formula  space group  system  expt.  method  average volume per atom [A^3/atom]
GeSb4S7  P-3m1  -  -  HSE06+D3  22.3
CoMn2Ti2S8  C2/m  -  -  DFT (r2SCAN)  17.6
ZrTa5C5H  Cm  non-spin-polarized  -  DFT (r2SCAN)  11.3
GdCoIn5  P4/mmm  -  -  DFT (r2SCAN)  22.2
Bi3InS6  P2_1/m  -  -  r2SCAN+rVV10  25.1
CaLaCu4  Imm2  non-spin-polarized  -  DFT (r2SCAN)  19.1
InSbTe3  R3m  -  -  HSE06+D3  29.9
Sr3SiO5  P4/ncc  -  volume 14.44 Å³/atom (diffraction)  hybrid DFT (HSE06)  14.8
HgBi2  P-3m1  -  -  r2SCAN+rVV10  32.1
TaNb2Au  Ama2  -  -  DFT (r2SCAN)  17.7
BaZn11  I4_1/amd  -  -  DFT (r2SCAN)  16.5
Cd4TeS3  R3m  -  -  DFT (r2SCAN)  27.6
BiMnO(AsO4)  P-1  -  -  DFT (r2SCAN)  13.8
RhSi29N40  Pm  -  -  DFT (r2SCAN)  10.5
SbO2(CH4N2)(CH5PO3N2)3(OH)  P1  -  -  HSE06+D3  9.2
Ba24Bi15O60(AsO4)  R3m  -  -  DFT (r2SCAN)  18.4
NiIr14  P42/mnm  -  -  DFT (r2SCAN)  14.4
CaBe2N2  I4/mcm  -  volume 10.64 Å³/atom (diffraction)  r2SCAN+rVV10  10.4
Ca2ThHf6O16  R-3  -  -  DFT (r2SCAN)  12.7
V2Cu  Immm  non-spin-polarized  -  DFT (r2SCAN)  12.9
TaS5  P2_1/m  -  -  rev-vdW-DF2  21.2
DyPd5Ge  P4/mmm  -  -  DFT (r2SCAN)  16.7
SbAs3Te6  P2_1/m  -  -  r2SCAN+rVV10  30.4
CaGaN  P4/nmm  -  volume 16.05 Å³/atom (diffraction)  DFT-PBEsol  15.5